Simulation summary

According to HSE06+BSE, CaLu2O4 (Fd-3m) has a RI at 589 nm (incl. excitons) of 1.942.

Experiment gives CaBi2 (Cmcm) a volume of 30.82 Å³/atom (diffraction). According to LDA, CaBi2 (No. 63) has a mean atomic volume of 29.2 A^3/atom.

At the HSE level, MgZn2In2Se6 (No. 1) (biaxially strained by +1% in the (100) plane) shows a maximum first-shell Zn–neighbour separation r_max of 2.562 Å and an out-of-plane strain normal to (100) of -0.780 %.

At the PBEsol+DMFT level, LuCoSi (No. 129) shows a maximum dynamically screened moment of a d shell in the paramagnetic state of 0.137 μB, a largest unscreened (instantaneous) d-shell local moment of 1.382 μB and a m*/m_band of 1.134.

At the HSE06+D3(BJ) level, ZrPt2SSe5 (No. 156) shows an average DOS within approximately ±0.2 eV of the Fermi level of 0.097 states/eV per atom.

At the GGA-PBEsol level, Ni2Ag3 (R-3m) shows an average DOS within approximately ±0.2 eV of the Fermi level of 0.809 states/eV per atom and a spin polarisation near the Fermi level of -34.50 %.

At the HSE level, CdHgZn2S4 (No. 160) (uniaxially strained by -3% along [11-20]) (remark: without LO-TO splitting) shows a highest phonon wavenumber at q = 0 (without LO–TO splitting) of 334 cm⁻¹.

At the HSE12s level, K2HfNbO6 (Fm-3m) shows an average DOS within approximately ±0.2 eV of the Fermi level of 0.467 states/eV per atom.

According to WC, Al2CTe (No. 122) has a heat of formation of -0.17 eV/atom.

According to HSE, InAg2Sb (No. 166) (remark: doubtful: it relaxed to a cell whose proportions differ from the given one's by over 8%; without LO-TO splitting) has a highest phonon wavenumber at q = 0 (without LO–TO splitting) of 114 cm⁻¹.

At the MS2 level, TiWSi (P4/nmm) shows an average DOS within approximately ±0.2 eV of the Fermi level of 0.670 states/eV per atom.

At the vdW-DF3-opt2 level, Ga4AlN3As2 (No. 44) shows an average DOS within approximately ±0.2 eV of the Fermi level of 0.057 states/eV per atom.

At the r²SCAN level, AgCr4NiS8 (No. 216) (remark: doubtful) shows a bulk modulus B_0 of 90 GPa.

At the MACE-MPA-0 (machine-learned potential) level, Co5As (No. 65) shows a softest optical mode frequency at q = 0 (negative if unstable) of 109.2 cm⁻¹.

According to N12, Ni4ZnCuAl2 (Cmmm) has an average DOS within approximately ±0.2 eV of the Fermi level of 0.379 states/eV per atom.

According to HISS, AgCuGa2S2Te2 (No. 5) has a calculated minimum direct band gap of 1.878 eV and a directional harmonic mean hole mass ⟨1/m_h*⟩⁻¹ of 0.311 m_e.

At the r²SCAN+D3(BJ)-ATM level, ZrRh2Zn (No. 225) shows an average DOS within approximately ±0.2 eV of the Fermi level of 0.208 states/eV per atom, an average Fermi velocity of 4.875 10⁵ m/s, an isotropically averaged Drude plasma energy of 3.013 eV and a product of resistivity and electron mean free path, averaged over directions of 32.41 10⁻¹⁶ Ω m².

At the LDA level, Cd2SnSiN4 (No. 82) shows a bulk modulus B_0 of 165 GPa.

According to SevenNet-l3i5 (machine-learned potential), Ag2Sb (Fm-3m) has a polycrystalline longitudinal sound velocity of 2.970 km/s, a v_t (polycrystal) of 0.710 km/s and a Debye temperature from elastic wave velocities of 83.84 K.

According to GFN1-xTB (tight binding), TiSe2 (No. 60) (biaxially strained by -0.8% in the (001) plane) (remark: doubtful: it relaxed to a cell whose proportions differ from the given one's by over 8%) has a softest optical mode frequency at q = 0 (negative if unstable) of 47.89 cm⁻¹.

At the MS0 level, NaLi3Sn2O6 (No. 1) (remark: doubtful: it includes the strain energy of another functional's geometry) shows an alloy formation enthalpy from the C2/c parent compounds Na2SnO3 and Li2SnO3 of 21.55 meV atom⁻¹.

At the rSCAN level, NaIrSe2 (P-3m1) shows a heat of formation of -0.74 eV/atom.

Measurements on Al2O3 (χ, P63/mmc) at ambient pressure find a = 5.63 Å and a density of 3.35 g/cm³. At the r²SCAN level, Al2O3 (P63/mmc) (at 12 GPa) shows an a-axis lattice constant of 2.965 Å, a unit cell dimension c of 11.30 Å, a ρ of 3.934 g cm⁻³, a mean NN distance of 1.834 Å, a shortest bond length from Al to its first coordination sphere of 1.712 Å and a maximum first-shell Al–neighbour separation r_max of 1.946 Å.

According to LAK, GaIn4P2As3 (No. 44) (biaxially strained by +2% in the (001) plane) has a calculated minimum direct band gap of 0.838 eV.